DFT results

* PuOCl (space group P4/nmm), (100) surface, 3.9 Å film: HSE06 hybrid DFT (remark: doubtful) calculated E_gap 2.7 eV
* tetragonal Pt2TaMg (space group P4/mmm), (110) surface, 12.1 Å film: HSE06 hybrid DFT calculated E_gap 0.0 eV
* monoclinic Be2MgSe3 (space group Cc): HSE06 hybrid DFT calculated E_gap 3.5 eV
* Nb2Co2Al (space group C2/m): HSE06 hybrid DFT calculated E_gap 0.0 eV
* orthorhombic AuCuV (space group Ama2): GGA-PBEsol calculated E_gap 0.0 eV
* K2VBr6 (space group Fm-3m), (111) surface, 5.9 Å film: HSE06 hybrid DFT (remark: doubtful) calculated E_gap 1.7 eV
* Sb2SeTe2 (space group C2/m): r2SCAN0 calculated E_gap 0.9 eV [expt.: Sb2SeTe2 (alloy, R-3m): band gap = 0.24 eV (300 K, infrared transmission)]
* hexagonal triuranium octaoxide, (10-10) surface, 5.9 Å film: HSE06 hybrid DFT calculated E_gap 0.2 eV [expt.: U3O8 (Amm2): band gap = 1.89 eV (film, UV-vis spectroscopy)]
* monoclinic indium(III) bromide (space group C2/m), nanosheet, 3 layers: GW (G0W0@PBEsol) calculated E_gap 4.8 eV
* tetragonal Ga2Au3AgTi2 (space group P4mm): GGA-PBEsol calculated E_gap 0.0 eV
* trigonal AgRh2Sr6 (space group P-31m), (11-20) surface, 11.0 Å film: GGA-PBEsol calculated E_gap 0.0 eV
* rhombohedral ordered Mg0.25Cd0.75Te0.25Se0.75 (space group R3m): HSE06 hybrid DFT calculated E_gap 1.8 eV
* LaYO2Te (space group I4mm): r2SCAN meta-GGA calculated E_gap 2.0 eV
* orthorhombic ordered Ga0.5In0.5As (space group Pmc2_1), (110) surface, 7.2 Å film: sX-LDA calculated E_gap 1.4 eV [expt.: Ga0.5In0.5As (alloy): band gap = 0.8 eV (polycrystal, 100 K, direct, n = 5e16 to 2.5e18 cm-3, photoconductivity)]
* Li3YAs2 (space group P-3m1): GGA-PBEsol calculated E_gap 0.0 eV
* orthorhombic CoRu2Mn3As3 (space group Amm2): GGA-PBEsol calculated E_gap 0.0 eV
* monoclinic SrGe2I6 (space group C2/m): HSE06 hybrid DFT calculated E_gap 2.9 eV
* BaVS3 (space group Cmc21), (110) surface, 11.5 Å film: r2SCAN meta-GGA (remark: doubtful: this method may have relaxed the cell to another structure than the given one) calculated E_gap 0.7 eV
* cubic platinum disulfide (space group Fd-3m), (001) surface, 5.0 Å film: HLE17 calculated E_gap 0.0 eV [expt.: bulk PtS2 (P-3m1): band gap = 0.95 eV (layer-type structure)]
* tetragonal ULaAs2 (space group P4/mmm), (110) surface, 5.9 Å film: HSE06 hybrid DFT calculated E_gap 0.0 eV
* InAl3As4 (space group P1): r2SCAN meta-GGA calculated E_gap 1.7 eV
* tetragonal B2CS (space group I-42d): DD-r2SCANH calculated E_gap 2.4 eV
* tetragonal SnCuAg2Te4 (space group I-42m): BEEF-vdW calculated E_gap 0.0 eV
* BaCa (space group P4/nmm), (100) surface, 9.3 Å film: HISS calculated E_gap 0.0 eV
* monoclinic ordered Sc2Te1.5Se1.5 (space group C2): HSE06 hybrid DFT calculated E_gap 1.4 eV
* rhombohedral AgRbF2 (space group R-3m), (10-10) surface, 5.9 Å film: HSE03 calculated E_gap 2.8 eV
* hexagonal Pd3Ta (space group P6_3/mmc), (10-10) surface, 14.2 Å film: HSE03 calculated E_gap 0.0 eV
* tetragonal CoLaGeN (space group P4/nmm): v2-sregTM calculated E_gap 0.0 eV
* In2Sc3Mg, (110) slab, about 8 Å thick, with Tl for the outermost In: HSEsol calculated E_gap 0.0 eV
* monoclinic AlGa2AsSe3 (space group Cm), (010) surface, 7.7 Å film: r2SCAN+D3(BJ)-ATM (remark: doubtful: the cells may differ in a second way, such as a distortion that only some of them made, so their differences needn't come from the stated change) calculated E_gap 2.2 eV
* PdBaTe, (110) slab, about 11 Å thick (on the ordered crystal's own axes), with Sr for the outermost Ba: HISS calculated E_gap 1.3 eV
* orthorhombic AlNiRu (space group Cmcm), (001) surface, 9.4 Å film: DFT-LDA calculated E_gap 0.0 eV